Calculations on ScSnB$_2$ (P3m1) with r²SCAN yield an E$_f$ of -0.5 eV atom⁻¹.

Calculations on Au2BrCl (I41md) with r2SCAN+rVV10 yield a total magnetic moment per atom of 0.0 Bohr magnetons per atom.

Calculations on NaFeCrO$_5$ (C2/c) with r²SCAN yield a total magnetic moment per atom of 0.0 Bohr magnetons per atom.

Calculations on BSF (P-3m1) with rev-vdW-DF2 yield an E$_f$ of -1.5 eV atom⁻¹.

Calculations on ZnBe$_4$O$_5$ (Cmc2$_1$) with r²SCAN yield a modulus of rigidity (G) of 123.6 GPa and a Young's modulus of 309 GPa.

With r²SCAN, we obtain for NaRuO$_3$ (Fd-3m) a site magnetic moment (max.) of 1.41 μ_B, a magnetic polarization J of 0.00 T and an energy of the lowest non-ferromagnetic order relative to the ferromagnetic state of -115 meV per magnetic atom.

With HSE, we obtain for NaSn$_3$SbTe$_5$ (R3m) a computed minimum direct band gap of 0.29 eV.

With GGA-PBE, we obtain for RbAlO2 (Fd-3m) a volume of 17 Å³ per atom. When it is measured, the volume is 15.47 Å³/atom (diffraction).